Computed values

| crystal | symmetry | case | theory | remark | result | experiment |
|---|---|---|---|---|---|---|
| AgCuNiSn | F-43m | (110) surface, 8.9 Å film | DFT-PBE | - | mean nearest-neighbour distance 2.633 Å; slab thickness d between the centres of the outermost atoms 7.467 Å; separation of the closest pair of atoms 2.581 Å | - |
| SrCo2As2 | I4/mmm | Cu substituting for Co, 1 in 10 | DFT-PBE | - | substitution energy 0.61 eV | - |
| Mo2 N1 | R-3m, no. 166 | (11-20) surface plane, 7.3 Å thick film | DFT-PBE | - | electronic DOS in a window of about ±0.2 eV centered on the Fermi energy 0.878 states/eV per atom | - |
| Mg2SnO4 | Pbam | - | DFT-PBE | doubtful: it includes the strain energy of another functional's geometry | enthalpy of formation -2.03 eV/atom | - |
| B6 Co21 Fe2 | Fm-3m, no. 225 | neutral missing B atom (VB), calculated in a cell of 29 atoms | DFT-r2SCAN | - | electronic DOS in a window of about ±0.4 eV centered on the Fermi energy 0.918 states/eV per atom; spin polarization around the Fermi energy -64.70 %; total magnetization of the cell 38.49 μB; largest local magnetic moment (spin contribution) 3.119 μB | - |
| PdSe2 | Pa-3 | (001) surface, 9.4 Å film | DFT-r2SCAN | - | electronic DOS in a window of about ±0.2 eV centered on the Fermi energy 0.390 states/eV per atom | - |
| ordered In0.5Al0.5GaO3 | R3, no. 146 | - | PBE+D3(BJ) | doubtful: it includes the strain energy of another functional's geometry | E_mix (ref. InGa3O6 and InAl3O6, both R3) 2.733 meV/atom | - |
| ordered BaFe2S1.5Se1.5 | Amm2, no. 38 | Br at the Se position (BrSe) (4-fold site), 1 of 6 replaced | DFT-PBEsol | doubtful | b 8.669 Å; change in average atomic volume 7.937 % | - |
| TaPbSe2 | P-6m2 | - | DFT-PBE | - | enthalpy of formation -0.66 eV/atom | - |
| Bi1 Ge2 Sb1 Se5 | Cm, no. 8 | - | DFT-PBEsol | - | enthalpy of formation -0.24 eV/atom | - |
| Si2 Ta1 Ti1 | Cmmm, no. 65 | neutral missing Ta atom (VTa), 32 atoms per supercell, pure elements as reference | DFT-PBEsol | doubtful: it includes the strain energy of another functional's geometry | defect formation energy 2.06 eV | - |
| C1 Ge3 Si12 | I-4m2, no. 119 | - | DFT-PBEsol | - | mean atomic volume 19.1 A^3/atom | - |
| Ge2 Sn1 Te3 | Cm, no. 8 | (010) surface plane, 4.2 Å thick film | DFT-PBE | doubtful: it includes the strain energy of another functional's geometry | specific surface energy 0.13 J/m² | - |
| Ga2Al2SbAs3 | Fmm2 | Mg substituting for Al, 1 in 8 | DFT-PBEsol | - | lattice constant a 8.156 Å; b 8.235 Å; c lattice constant 11.64 Å; average of the 4 shortest interatomic distances from the doping site 2.602 Å; change in average atomic volume 0.780 % | - |
| Al9 Nb3 Ti4 | P4/mmm, no. 123 | - | DFT (LDA) | - | electronic DOS in a window of about ±0.4 eV centered on the Fermi energy 0.654 states/eV per atom | - |
| Al2 As1 In1 P2 | P3m1, no. 156 | (11-20) surface plane, 6.0 Å thick film | DFT-PBE | doubtful: it includes the strain energy of another functional's geometry | specific surface energy 0.69 J/m² | - |
| Ir3 O8 Sn1 | P2/m, no. 10 | - | DFT-PBEsol | - | electronic DOS in a window of about ±0.4 eV centered on the Fermi energy 0.409 states/eV per atom | - |
| alpha-quartz GeO2 | P3221, no. 154 | (0001) surface plane, 11.3 Å thick film | DFT (LDA) | - | mean nearest-neighbour distance 1.738 Å; slab thickness d between the centres of the outermost atoms 9.045 Å; separation of the closest pair of atoms 1.718 Å | - |
| Au | Fm-3m, no. 225 | - | DFT-PBEsol | - | mean atomic volume 17.0 A^3/atom | volume = 16.96 Å³/atom (diffraction) |
| Hf1 Pt1 S1 Se3 | Cm, no. 8 | atomically thin sheet, 2-layer-thick film | PBE+D3(BJ) | - | hole effective mass (harmonic mean over directions) 0.422 mₑ | - |
| GeSSe | P3m1 | sheet, 3 layers | PBE+D3(BJ) | - | mean nearest-neighbour distance 2.478 Å; out-of-plane distance between the outermost atoms 14.70 Å; mean interlayer spacing ⟨d⟩ 5.888 Å | - |
| ordered In0.75Ga0.25Te0.25Se0.75 | Cm, no. 8 | - | PBE+D3(BJ) | - | effective mass of electrons 0.07 mₑ | - |
| ordered NbAs0.5P0.5 | Imm2, no. 44 | - | DFT-PBEsol | - | enthalpy of formation -0.92 eV/atom | - |
| D019 WCo3 | P63/mmc | (0001) surface, 6.1 Å film | DFT-PBE | - | net spin moment 0.41 Bohr magnetons per atom | - |